At the PET-OMat-S (machine-learned potential) level, YNi2Ge2 (Fmmm) shows a highest Γ-point phonon frequency of the simulation cell of 263.8 1/cm.
At the r2SCAN level, MgCd2Zn3S6 (P3m1) shows a ρ of 4.017 g/cm^3, a mean distance to the closest neighbouring atom of 2.380 Å, a lattice constant a of 3.946 Å, a cell length c of 19.55 Å and an average distance from the S site to its 4 nearest neighbors of 2.428 Å.
According to r2SCAN, wurtzite boron phosphide (P6_3mc) (+1.6% strain along [11-20], no Poisson relaxation) has a theoretical band gap of 1.11 eV. Experiment gives unstrained BP (adamantine, F-43m) a band gap of 2.0 eV (300 K).
At the PBEsol level, Ca2H3Br (P-3m1) (remark: doubtful: two programs disagree under PBEsol) shows a theoretical minimum direct band gap of 1.683 eV.
At the SevenNet-l3i5 (machine-learned potential) level, CsIrO2 (R-3m) (remark: without LO-TO splitting) shows a highest phonon wavenumber at q = 0 (without LO–TO splitting) of 494 1/cm.
At the HSE06 level, chalcopyrite CuGaTe2 (I-42d) (+3% uniaxial strain along [110], other dimensions held) shows a theoretical minimum direct band gap of 1.194 eV, a strain-induced change in total energy of 6.788 meV per atom and a σ (uniaxial, tension positive) of 2.550 GPa. Experiment gives unstrained CuGaTe2 (chalcopyrite, I-42d) a band gap of 1.24 eV (direct).
At the MS-PBEl level, BeCu2PbSe4 (I-42m) (in the BeCu2GeSe4 lattice) shows an electronic DOS in a window of about ±0.2 eV centered on the Fermi energy of 0.262 states/eV per atom.
At the TM level, MgMoCl6 (R-3) shows an electronic DOS in a window of about ±0.2 eV centered on the Fermi energy of 0.386 states/eV per atom, a spin polarization near E_F of 100 % and a highest spin magnetic moment among all atomic sites of 1.672 Bohr magnetons.
According to MS-B86bl, AlNiP (P6_3/mmc) has an electronic DOS in a window of about ±0.2 eV centered on the Fermi energy of 0.457 states/eV per atom.
At the LDA level, RuNi2Ag (R-3m) shows an electronic DOS in a window of about ±0.2 eV centered on the Fermi energy of 1.190 states/eV per atom and an average Fermi velocity of 3.080 10⁵ m/s.
At the r2SCAN level, NaScPoTe (R-3m) (remark: doubtful: it includes the strain energy of another functional's geometry) shows an E_form of -1.28 eV per atom.
According to r²SCAN+D3(BJ), Na5CuSb2 (R-3m) has an E_form of -0.45 eV per atom.
At the PBEsol level, CsAgSiF6 (P312) shows a lowest optical phonon frequency at Γ (imaginary shown as negative) of 23.00 1/cm, an average ε_∞ of 2.044, a directionally averaged long-wavelength refractive index of 1.430 and a birefringence (n_e − n_o) of -0.039.
According to SevenNet-l3i5 (machine-learned potential), Cd2HgZnTeSe2S (Pm) has a Hill shear modulus of 14.69 GPa, a polycrystalline Young's modulus (Hill) of 39.70 GPa, a highest Γ-point phonon frequency of the simulation cell of 244.1 1/cm, an energy relative to the composition-weighted average of Cd2HgZnSe3S and Cd2HgZnTe3S in their Pmm2 forms of 6.579 meV per atom, a Hill-averaged Poisson ratio of 0.351 and a polycrystalline longitudinal sound velocity of 3.321 km s⁻¹.
According to LDA, Ge3Se4O2 (P1) (biaxially strained by +2.4% in the (010) plane) has an average volume per atom of 22.5 A^3/atom.
According to r²SCAN+D3(BJ)-ATM, La2SbSe (R-3m) (in the La2AsSe lattice) has an electronic DOS in a window of about ±0.2 eV centered on the Fermi energy of 0.388 states/eV per atom and an average Fermi velocity of 6.195 10⁵ m/s.
According to HSE06, IrPt (I4_1/amd) has a theoretical band gap of 0.00 eV.
At the PBEsol level, Zr2Mo3Ir (R-3m) shows a lowest optical phonon frequency at Γ (imaginary shown as negative) of 107.7 1/cm.
According to r2SCAN, CaLaRh2 (P4/mmm) has an E_form of -0.51 eV per atom.
According to sX-LDA, SrPtAl3 (I4mm) has an average volume per atom of 20.0 A^3/atom.
According to PBEsol, Mg2PbSnS4 (P2/m) has an average volume per atom of 21.2 A^3/atom.
According to PET-OMat-S+D3(BJ) (machine-learned potential), Ag2HfI6 (R-3) (remark: without LO-TO splitting) has a highest phonon wavenumber at q = 0 (without LO–TO splitting) of 142 1/cm.
According to r2SCAN, TiVMo2O6 (R3) (+3.6% biaxial strain parallel to (0001), zero out-of-plane strain) (remark: doubtful: the cells may be in different spin or electronic states, so their differences needn't come from the stated change) has a magnetic moment of 0.54 μ_B/atom.
According to r²SCAN0, zinc-blende InP (F-43m) (-2% biaxial strain in the (110) plane) has an average volume per atom of 24.6 A^3/atom. In experiments on unstrained InP (F-43m), the volume is 25.03 Å³/atom (diffraction).
At the evGW@r²SCAN level, CsRbLi4BiSb (Pmm2) (under 2 GPa) shows a theoretical minimum direct band gap of 1.889 eV.
At the HSE06 level, Rb2LiAlF6 (Fm-3m) shows a theoretical minimum direct band gap of 9.760 eV.
According to r²SCAN+D3(BJ)-ATM, Cs2PdO2 (Cmc2_1) has an electron effective mass m* of 1.25 mₑ.
According to LDA, ordered Al0.25In0.75Te2 (C2/m) (in the AlIn3Se8 lattice) has an electronic DOS in a window of about ±0.4 eV centered on the Fermi energy of 0.507 states/eV per atom.
According to r2SCAN, Mo2Ni (I4/mcm) has an E_form of 0.10 eV per atom.
At the vdW-DF2 level, BaCaCuAg (Amm2) shows an electronic DOS in a window of about ±0.2 eV centered on the Fermi energy of 0.664 states/eV per atom and an average Fermi velocity of 4.090 10⁵ m/s.
At the LDA level, CsZnTlCl4 (I4mm) shows an average volume per atom of 26.8 A^3/atom.
According to RPA@PBEsol, RuCu2Ag (F-43m) (remark: doubtful: it includes the strain energy of another functional's geometry) has an E_form of 0.48 eV per atom.